How well do first-principles methods describe Tb2Ti2O5S2 (I4/mmm)?

Volume
- calculated, r²SCAN: 14.89 Å³/atom
- calculated, r2SCAN+rVV10: 14.77 Å³/atom
- calculated, PBE: 15.13 Å³/atom
- calculated, HSE06: 14.76 Å³/atom
- measured: 14.89 Å³/atom (diffraction)